Computed values

| formula | symmetry | case | functional | remark | result | experimental value |
|---|---|---|---|---|---|---|
| TiPd₂Zn₃ | P4mm | (1 1 0) slab, 9.0 Å thick | BEEF-vdW | - | WF 4.66 eV | - |
| RhTeCl | C2/m | - | LDA | - | theoretical E_gap 0.58 eV | band gap = 0.7 eV (295 K, transmission EELS excitation onset) |
| Mg₄Ag₅Bi | P4/mmm | - | r2SCAN | doubtful: the k-mesh, or the interpolation on it, may be too coarse | c lattice constant 17.03 Å | - |
| thortveitite-type scandium pyrogermanate | - | Ir on the Ge site (IrGe), substituted fraction x = 1/6 | PBEsol | - | length of lattice vector a 6.465 Å; unit-cell parameter b 8.726 Å; c lattice constant 5.017 Å; ⟨dNN⟩ (dopant site, 4-fold coordination) 1.906 Å; relative change in mean atomic volume 1.240 % | - |
| InAl₂P₃ | P3m1 | Zn on the Al site (ZnAl) (site 4 of 4), substituted fraction x = 1/16 | PBEsol | doubtful: the moment doesn't fit the electron count, so bands are partly filled on this k-mesh | net magnetic moment of the simulation cell (spin only) 0.543 μ_B; maximum site-projected spin moment 0.054 μ_B | - |
| CoPtCu₄ | P-3m1 | (10-10) slab, 6.7 Å thick | LDA | - | WF 4.92 eV | - |
| Cd₂Zn₃S₂Te₃ | Cm | In on the Cd site (InCd) (next to 4 Te), substituted fraction x = 1/6 | HSE12s | doubtful | net magnetic moment of the simulation cell (spin only) 0.500 μ_B; maximum site-projected spin moment 0.127 μ_B | - |
| AlGa₇Ge₄O₂₀ | P2 | - | OFR2 | doubtful: it includes the strain energy of another functional's geometry | energy relative to the composition-weighted average of Ga₂GeO₅ and Al₂GeO₅ in their Pnnm forms 1.385 meV atom⁻¹ | - |
| TiTa₈ | I4/mmm | (1 0 0) slab, 9.8 Å thick | PBEsol | - | surface energy 2.74 J/m² | - |
| Sc2TiRu3Si3 | Amm2 | (010) surface, 11.6 Å film | r2SCAN | - | WF 3.84 eV | - |
| MgSc3O | Pm-3m | - | PBEsol | - | electronic DOS in a window of about ±0.4 eV centered on the Fermi energy 0.734 states/eV per atom | - |
| Ga₄N₃P | R3m | (11-20) slab, 5.0 Å thick | PBEsol | - | theoretical E_gap 0.79 eV | - |